{"formula": "TiMoSi4(110) surface", "sg": "F222", "case": "slab thickness = 4.0 Å", "xc": "PBE", "remark": "doubtful: it includes the strain energy of another functional's geometry", "surface energy [J/m²]": 1.87}
{"formula": "TiRuV2O6", "sg": "R3", "xc": "PBE", "density of states within about 0.4 eV of the Fermi level [states/eV per atom]": 0.503, "spin polarisation near the Fermi level [%]": 70.66, "largest spin moment on one atom [μB]": 1.391}
{"formula": "Ti2Cu", "sg": "I4/mmm", "xc": "r²SCAN", "lattice constant a [Å]": 2.923, "lattice constant c [Å]": 10.71, "experimental value": "a = 2.946, c = 10.786 Å (tetragonal)"}
{"formula": "Hf3As2S3", "sg": "P-62m", "xc": "r²SCAN", "remark": "doubtful: the cell is unstable against strain in DFT", "bulk modulus [GPa]": 103}
{"formula": "ordered Si0.5Sn0.5(11-20) surface", "sg": "P6_3mc", "case": "8.5-Å-thick slab passivated with hydrogen", "xc": "HSE06@PBE", "electron affinity [eV]": 3.00}
{"formula": "LiMgZnMn3O8", "sg": "R3m", "xc": "PBEsol", "energy of formation [eV per atom]": -1.99}
{"formula": "Cs2GeCS(11-20) surface", "sg": "P-6m2", "case": "slab thickness = 3.6 Å", "xc": "PBE+D3(BJ)", "remark": "doubtful", "density of states within about 0.2 eV of the Fermi level [states/eV per atom]": 1.435}
{"formula": "cadmium indium selenide(101) surface", "sg": "I-42m", "case": "slab thickness = 15.9 Å", "xc": "HSE06@PBE", "electron affinity [eV]": 4.79}
{"formula": "FeAlF5", "sg": "Immm", "case": "(100) surface, 5.4 Å film", "xc": "RPBE", "net moment [μB per atom]": 0.57}
{"formula": "ordered W0.5Mo0.5Si2", "sg": "P4/mmm", "case": "neutral silicon on the molybdenum site (SiMo), 24-atom simulation cell", "xc": "r²SCAN", "density of states within about 0.4 eV of the Fermi level [states/eV per atom]": 0.253}
{"formula": "NiZnAl4", "sg": "I422", "xc": "MACE-MPA-0 (machine-learned potential)", "energy of formation [eV per atom]": -0.22}
{"formula": "Fe7Co", "sg": "Im-3m", "case": "neutral Fe vacancy (next to 8 Fe), 32-atom cell", "xc": "PBEsol", "mean outward shift of the defect site's first shell of neighbours [Å]": -0.069, "largest shift of a host atom [Å]": 0.069}
{"formula": "Na4MgCdCl8", "sg": "P2/m", "xc": "LDA", "mean electron mass [electron masses]": 0.44}
{"formula": "Ni3C", "sg": "R-3c", "xc": "PBEsol", "lattice constant a [Å]": 4.530, "lattice constant c [Å]": 12.80, "density [g/cm³]": 8.236, "mean distance to the nearest neighbour [Å]": 1.861, "mean distance from Ni to its 2 nearest neighbours [Å]": 1.861, "experimental value": "a = 4.553, c = 12.92 Å; Ni3C (trigonal, R-3c): density 7.957 g/cm³"}
{"formula": "HfZrSn2Se8", "case": "two-dimensional crystal", "xc": "HSE06", "remark": "doubtful: it includes the strain energy of another functional's geometry", "energy of mixing from Hf3ZrSe8 and ZrSn3Se8 as such sheets [meV/atom]": 22.19}
{"formula": "boron nitride", "sg": "P-6m2", "case": "two-dimensional crystal, 2-layer slab", "xc": "HSE06@PBE", "calculated band gap [eV]": 5.72, "experimental value": "BN (P-6m2): optical gap 5.83 eV (film, 1 layer, UV-vis absorption)"}
{"formula": "ordered InP0.5Sb0.5(11-20) surface", "sg": "R3m", "case": "slab thickness = 4.4 Å", "xc": "PBEsol", "mean distance to the nearest neighbour [Å]": 2.568, "distance between the film's outermost nuclei [Å]": 3.163, "shortest distance between two atoms [Å]": 2.490}
{"formula": "cadmium metal", "case": "(001) thin film, thickness of about 11 Å, with substitution of the outermost Cd by Ag", "xc": "vdW-DF2", "density of states within about 0.2 eV of the Fermi level [states/eV per atom]": 0.351}
{"formula": "nickel", "case": "(0001) thin film, thickness of about 8 Å, with substitution of the outermost Ni by Fe", "xc": "LDA", "net moment [μB per atom]": 1.42}
{"formula": "BaAlSi(11-20) surface", "sg": "P-6m2", "case": "slab thickness = 4.3 Å", "xc": "LDA", "remark": "doubtful: it includes the strain energy of another functional's geometry", "surface energy [J/m²]": 0.95}
{"formula": "B2 nickel monoaluminide(110) surface", "case": "slab thickness = 6.1 Å", "xc": "LDA", "remark": "doubtful: it includes the strain energy of another functional's geometry", "surface energy [J/m²]": 2.00}
{"formula": "WTi3C4", "sg": "R-3m", "case": "boron-for-carbon substitution (BC) (next to 3 Ti and 3 W), substitution level 1/16", "xc": "PBE", "density of states within about 0.4 eV of the Fermi level [states/eV per atom]": 0.268}
{"formula": "ordered Al0.75Ga0.25N", "sg": "P-43m", "xc": "r²SCAN", "calculated band gap [eV]": 4.00, "experimental value": "Al0.75Ga0.25N (alloy, wurtzite, P63mc): band gap 5.25 eV (film, 300 K, deep-UV photoluminescence)"}
{"formula": "wurtzite aluminum nitride(10-10) surface", "sg": "P6_3mc", "case": "slab thickness = 5.4 Å", "xc": "PBE", "mean distance to the nearest neighbour [Å]": 1.801, "distance between the film's outermost nuclei [Å]": 3.516, "shortest distance between two atoms [Å]": 1.778}
{"formula": "A15 triniobium tin", "sg": "Pm-3n", "case": "neutral nitrogen in an interstitial position (N_i), 32-atom simulation cell", "xc": "r²SCAN", "remark": "doubtful", "density of states within about 0.4 eV of the Fermi level [states/eV per atom]": 0.828}
{"formula": "Ti2GaAs3", "sg": "P-6m2", "case": "cadmium-for-gallium substitution (CdGa), substitution level 1/4", "xc": "PBEsol", "density of states within about 0.4 eV of the Fermi level [states/eV per atom]": 0.521}
{"formula": "FeCoPd2(110) surface", "sg": "Pmmm", "case": "slab thickness = 4.4 Å", "xc": "PBE", "surface energy [J/m²]": 1.55}
{"formula": "TiMoSi2", "sg": "P21/m", "xc": "PET-OMAD-S (machine-learned potential)", "remark": "doubtful: it relaxed to a cell whose proportions differ from the given one's by over 8%", "volume [Å³ per atom]": 14.1}
{"formula": "MgZnSSe", "sg": "P3m1", "xc": "r²SCAN", "calculated smallest direct gap [eV]": 2.473}
{"formula": "gallium trihydride", "sg": "Fd-3m", "xc": "PBE+D3", "shear modulus (Hill average) [GPa]": 29.30, "Young's modulus (Hill average) [GPa]": 67.75, "elastic constant C11 [GPa]": 64.89, "elastic constant C12 [GPa]": 16.85, "elastic constant C44 [GPa]": 33.45}
{"formula": "α-cristobalite germania(001) surface", "case": "slab thickness = 10.8 Å", "xc": "PBEsol", "surface energy [J/m²]": 1.54}
{"formula": "Ti3CN2", "sg": "C2/m", "case": "neutral nitrogen on the carbon site (NC), 30-atom supercell, referenced to the pure elements", "xc": "PBEsol", "defect formation energy [eV]": -1.85}